First-principles data

compound & space group & system & functional & result & measured \\
\hline
α-Al$_{4}$SiC$_{4}$ & - & ε$_{biax}$ = -3% in the (0001) plane & CAM-B3LYP & calculated direct gap E$_{g}$,dir 5.924 eV & unstrained Al4SiC4 (hexagonal wurtzite-type Al4SiC4, P63mc): smallest direct gap 3.2 eV (phase modulated spectroscopic ellipsometry) \\
KNiSbBr2Cl4 & C2 & - & GGA-PBEsol & formation energy -1.01 eV atom⁻¹ & - \\
SrFeRhAs$_{2}$ & F222 & ordered variant in F222 & HSE & DOS near E$_{F}$ (about ±0.4 eV) 0.293 states/eV per atom & - \\
ordered Hg$_{0.6}$Zn$_{0.4}$Se$_{0.4}$Te$_{0.6}$ & Imm2 & - & GGA-PBEsol & formation energy -0.29 eV atom⁻¹ & - \\
ordered In$_{0.5}$Al$_{0.5}$Se & I$\bar{4}$2d & - & SevenNet-0 (machine-learned potential) & average volume per atom 29.4 Å^3/atom & - \\
ZnFeO$_{2}$ & Pmmm & - & PET-OMat-S (machine-learned potential) & average volume per atom 10.5 Å^3/atom & - \\
MgHg4S5 & P3m1 & -1% uniaxial strain along [1-100] & r²SCAN & average lateral strain 0.368 % & - \\
Fe$_{3}$B$_{2}$ & P4/mbm & at 1.5 GPa & GGA-PBEsol & total magnetic moment per atom 1.00 μB/atom & - \\
RhSn$_{4}$ & P3$_{1}$21 & - & PBEsol+DMFT & maximum long-time d-shell magnetic moment in the paramagnetic phase 0.027 μ_B; largest unscreened (instantaneous) d-shell local moment 1.150 μ_B; ratio of the quasiparticle effective mass to the band mass 1.020 & - \\
ordered TaGaOBr$_{0.5}$Cl$_{3.5}$ & P1 & - & r2SCAN+rVV10 & formation energy -1.69 eV atom⁻¹ & - \\
VMo$_{3}$B$_{4}$ & Pm & - & DFT-LDA & DOS near E$_{F}$ (about ±0.4 eV) 0.515 states/eV per atom & - \\
Sn$_{3}$S$_{2}$Te$_{4}$ & P3m1 & - & DFT-LDA & DOS near E$_{F}$ (about ±0.2 eV) 0.449 states/eV per atom & - \\